Computed values

Crystal	Symmetry	Case	Functional	Remark	Result	experimental value
Cu3TaSeS3	R3m	-	rSCAN	-	average electron effective mass 1.18 m_0	-
GaS	-	S_Ga^{0} in a sheet, S-rich environment, 36 atoms per supercell	LDA	doubtful: it includes the strain energy of another functional's geometry	E_f 1.41 eV	-
Ga2ScAlP4	I212121	-	HSE06	-	theoretical band gap E_g 2.11 eV	-
orthorhombic Y4Sc2In2SN7	Imm2	large pair separation	AM05	doubtful: it includes the strain energy of another functional's geometry	energy change ΔE on forming the pair from isolated defects 0.168 eV	-
R-Nb2O5 (110)	C2/m	slab thickness = 7.3 Å	r²SCAN	-	mean nearest-neighbour (NN) spacing 1.832 Å; film thickness t from the outermost nuclear positions 5.891 Å; min. internuclear distance 1.806 Å	-
tetragonal CuRh	P4/mmm	-	PBEsol	-	Drude ħω_p (rms average over x, y and z) 6.809 eV; ħω_p,ab 7.242 eV; c-axis Drude plasma frequency 5.850 eV; orientationally averaged ρλ figure of merit 4.422 10⁻¹⁶ Ω m²; ρ_0λ within the basal plane 4.018 10⁻¹⁶ Ω m²; ρλ along the c-axis 5.538 10⁻¹⁶ Ω m²	-
SrAl2Si2	P-3m1	neutral Al-on-Si antisite, 30-atom cell, from the pure elements	PBEsol	-	E_f 1.30 eV	-
PbSi7	R3m	-	PBEsol	-	average volume per atom 22.0 Å³ per atom	-
rhombohedral ZrNbCN	R3m	-	revTPSS	-	electronic DOS in a window of about ±0.4 eV centered on the Fermi energy 0.320 states/eV per atom	-
W	-	V_W^{0}, supercell size: 32 atoms, reference: pure elements	PET-OMAD-S (machine-learned potential)	-	E_f 3.48 eV	W (Im-3m): vacancy formation energy 4 eV (positron annihilation)
rhombohedral InScGaAlO6	R3	-	PBEsol	-	unit-cell edge length a 5.127 Å; c-axis length 13.95 Å	-
monoclinic W4TaMo3	Pm	-	EAM (force field)	-	polycrystalline transverse sound velocity 2.789 km/s; elastic-constant Debye temperature T_D 362.5 K	-
tetragonal LaMnAs	P4/nmm	-	SevenNet-0 (machine-learned potential)	-	average volume per atom 20.9 Å³ per atom	-
zinc-blende CuBr (110)	-	slab thickness = 8.1 Å	revPBE	-	theoretical E_g (direct) 1.631 eV	bulk CuBr (F-43m): band gap 3.08 eV
γ-P3N5	Imm2	Ge_P (4-fold site), sublattice concentration 1/12	r²SCAN	-	theoretical largest energy gap near the Fermi level 3.230 eV; theoretical gap between the highest occupied and lowest unoccupied levels 0.000 eV	P3N5 (amorphous): optical gap 5.1 eV (film, approximate value)
spinel ZnNi2O4	-	-	PBE	-	ρ_calc 5.772 g/cc; mean nearest-neighbour (NN) spacing 1.968 Å; unit-cell edge length a 8.281 Å; average distance from Zn to its 4 nearest neighbors 1.988 Å	-
BiSb3S3Te3	Cm	sheet, 1 layer	PET-MAD-S 1.6+D3(BJ) (machine-learned potential)	-	cleavage energy E_cl 0.34 J m-2	-
hexagonal SiC (11-20)	P-6m2	slab thickness = 6.2 Å	PBEsol	doubtful: it includes the strain energy of another functional's geometry	γ_surf 2.00 J m-2	SiC (phase not stated): mean surface energy 2.8 J/m² (ceramic)
Fe2Co	Fmmm	(001) surface, 12.1 Å film	EAM (force field)	-	γ_surf 1.53 J m-2	-
tetragonal ZrO2 (100)	-	slab thickness = 9.0 Å	HSE06@PBE	-	IP 6.25 eV	-
orthorhombic BaZn2	Imma	-	PBE	-	unit-cell edge length a 4.557 Å; lattice constant b 7.764 Å; c-axis length 9.673 Å; ρ_calc 5.203 g/cc; mean nearest-neighbour (NN) spacing 2.884 Å; min. internuclear distance 2.557 Å	-
monoclinic Cd2As3P	C2	-	r²SCAN	-	ΔH_f -0.15 eV/atom	-
trigonal InAlP2	P3m1	Si_P (next to 1 Al and 3 In), sublattice concentration 1/18	PBEsol	-	theoretical largest energy gap near the Fermi level 1.046 eV; theoretical gap between the highest occupied and lowest unoccupied levels 0.000 eV	In0.5Al0.5P (zincblende random alloy, F-43m): smallest direct gap 2.6 eV (film, low-temperature optical absorption)
trigonal PtTe2	P-3m1	-	LDA	-	ΔH_f -0.43 eV/atom	formation enthalpy -81 kJ/mol (powder, 298.15 K, calorimetry)
hexagonal WMoO4	P-6m2	Mo_W^{0}, cell size N_atoms = 24	PBE+D3(BJ)	-	mean outward displacement of first-shell atoms from the defect site 0.007 Å; maximum atomic displacement in the host lattice 0.013 Å	-
orthorhombic MoWSi4 (100)	Cmmm	slab thickness = 9.0 Å	PBEsol	-	vacuum work function 4.37 eV	-
orthorhombic WTe2CrO12	Pmm2	-	PBE	doubtful	average volume per atom 13.6 Å³ per atom	-
monoclinic Sc4InN5 (100)	C2/m	slab thickness = 9.2 Å	PET-MAD-S 1.6 (machine-learned potential)	-	γ_surf 3.51 J m-2	-
InAs	-	-	PET-MAD-S 1.6 (machine-learned potential)	-	average volume per atom 28.4 Å³ per atom	volume 27.79 Å³/atom (diffraction)
monoclinic IrRh5 (100)	C2/m	slab thickness = 19.9 Å	PBE	-	γ_surf 2.06 J m-2	-
rhombohedral CoNiSi4	R-3m	Co_i^{0}, supercell size: 24 atoms, reference: pure elements	PBEsol	-	E_f 0.05 eV	-
BaSrF4	R-3m	-	LDA	-	average electron effective mass 0.47 m_0	-